Simulation summary

NiSiP₂ in P-4m2, tetragonal, C222-ordered | RPA@r2SCAN | energy relative to the P-4m2 ordering -0.346 meV per atom
Ta in Fm-3m, cubic | vdW-DF-cx | calculated energy gap 0.0 eV [experimental value: Ta (Im-3m): band gap 0 eV (a metal, no gap)]
CsCl-type RuAl, -0.8% (110) biaxial strain | PBEsol | D(E) averaged from about 0.2 eV below to about 0.2 eV above EF 0.761 states/eV per atom | mean Fermi velocity ⟨vF⟩ 5.749 10⁵ m/s | strain energy 2.321 meV per atom | average of the two in-plane principal stresses (tension taken as positive) -3.595 GPa
CsMoSO₆ in P312, trigonal | HSE06 | calculated energy gap 1.8 eV